Computed values

We ran DFT-r2SCAN on Y8SiAs4S3 (space group R-3m) and found that its cell volume per atom is 24 Å^3/atom.
When C16H14CdN6S4 (P-1) is measured, the volume is 12.82 Å³/atom (293 K, diffraction). When C$_{16}$H$_{14}$CdN$_6$S$_4$ (space group #2) is calculated with r²SCAN+rVV10, the cell volume per atom is 12 Å^3/atom.
When SrPtCuIn$_5$ (space group #44) is calculated with DFT-r2SCAN, the cell volume per atom is 23 Å^3/atom.
We ran DFT-r2SCAN on Sr$_2$Mg$_4$InSn$_3$ (space group #115) and found that its cell volume per atom is 28 Å^3/atom.
When Lu$_2$Ni$_{12}$P$_7$ (space group #174) is calculated with DFT-r2SCAN, the cell volume per atom is 12 Å^3/atom.
We ran DFT-r2SCAN on Sr$_2$Pd$_{21}$As$_6$ (space group #225) and found that its cell volume per atom is 17 Å^3/atom.
When BiIrI$_6$ (space group #5) is calculated with r²SCAN+rVV10, the cell volume per atom is 39 Å^3/atom.
We ran r²SCAN+rVV10 on Li$_2$BaHfCl$_8$ (space group #12) and found that its cell volume per atom is 26 Å^3/atom.
We ran DFT-r2SCAN on Ca4Al5Ge6 (space group Cmc21) and found that its cell volume per atom is 22 Å^3/atom.
We ran DFT-r2SCAN on TaNi$_2$Rh (space group #123) and found that its cell volume per atom is 13 Å^3/atom.
When NiCo3Se4 (space group P-43m) is calculated with DFT-r2SCAN, the cell volume per atom is 20 Å^3/atom.
When Zn$_2$InAl$_2$ (space group #139) is calculated with DFT-r2SCAN, the cell volume per atom is 18 Å^3/atom.